Q: What does r²SCAN+rVV10 give for monoclinic Hg$_8$Cd$_3$RhTe$_8$S$_4$ [Cm, #8]?
A: The volume is 30 Å3/atom.

Task: estimate the r²SCAN+rVV10 result for 1T-CrSe$_2$.
Answer: volume 20 Å3/atom

Task: estimate the r2SCAN result for orthorhombic LaRhO$_3$ [Cmcm, #63].
Answer: volume 12 Å3/atom
Experiment gives LaRhO3 (Pnma) a volume of 12.43 Å³/atom (294 K, diffraction).

Task: estimate the r2SCAN result for orthorhombic perovskite SrRhO$_3$.
Answer: volume 12 Å3/atom

Task: estimate the r2SCAN result for tetragonal Ti$_5$TaCo$_4$ [P4/mmm, #123].
Answer: volume 14 Å3/atom

Q: What does r2SCAN give for Y2Ir2Ga [Immm]?
A: The volume is 20 Å3/atom.

Task: estimate the r2SCAN result for monoclinic Sr$_2$LaSbO$_6$ [P2$_1$/c, #14].
Answer: volume 15 Å3/atom

Q: What does HSE06+D3 give for monoclinic BeAl$_2$SiN$_4$ [Pc, #7]?
A: The volume is 9 Å3/atom.

Q: What does r2SCAN give for monoclinic Mg$_2$HgTe$_3$ [Cc, #9]?
A: The volume is 34 Å3/atom.

Q: What does r2SCAN give for triclinic TlAgPbAs$_2$S$_5$ [P-1, #2]?
A: The volume is 25 Å3/atom.

Q: What does r²SCAN+D4 give for Td-TaIrTe$_4$?
A: The volume is 27 Å3/atom.

Q: What does r2SCAN give for orthorhombic LaSi [Cmcm, #63]?
A: The volume is 26 Å3/atom.
Measurements on LaSi (Pnma) find a volume of 25.16 Å³/atom (diffraction).

Task: estimate the HSE06 result for orthorhombic ZnSnP$_{14}$ [Pnma, #62].
Answer: volume 21 Å3/atom

Task: estimate the HSEsol result for orthorhombic In$_2$Te$_2$S [Imm2, #44].
Answer: volume 32 Å3/atom

Q: What does r2SCAN give for trigonal RbKTeO$_3$ [P-3, #147]?
A: The volume is 21 Å3/atom.

Q: What does r²SCAN+rVV10 give for Cd2ZnS3 [Cmc21]?
A: The volume is 23 Å3/atom.

Q: What does r2SCAN give for orthorhombic FeCo$_2$Si$_2$ [Pmma, #51]?
A: The volume is 12 Å3/atom.

Q: What does r²SCAN+rVV10 give for tetragonal ThB$_4$ [P4/mbm, #127]?
A: The volume is 11 Å3/atom.
When it is measured, the volume is 10.83 Å³/atom (diffraction).

Q: What does r2SCAN give for alpha-GeTe [R3m]?
A: The volume is 28 Å3/atom.
In the lab, GeTe (Fm-3m) shows a volume of 27.16 Å³/atom (diffraction).

Task: estimate the r2SCAN result for ilmenite-type ZnSiO3 [R-3].
Answer: volume 9 Å3/atom
Experimentally, ZnSiO3 (C2/c) has a volume of 11.05 Å³/atom (diffraction).

Q: What does r²SCAN+rVV10 give for tetragonal NaMgSb [P4/nmm, #129]?
A: The volume is 27 Å3/atom.
Experiment gives NaMgSb (P4/nmm) a volume of 27.57 Å³/atom (diffraction).

Q: What does r2SCAN give for cubic PtGa [P2$_1$3, #198]?
A: The volume is 15 Å3/atom.

Q: What does r2SCAN give for Mg2Ag3Zn [Cmmm] (no spin)?
A: The volume is 17 Å3/atom.

Task: estimate the r2SCAN result for monoclinic Al$_{48}$Ge$_{11}$O$_{94}$(CO$_2$) [C2/m, #12].
Answer: volume 10 Å3/atom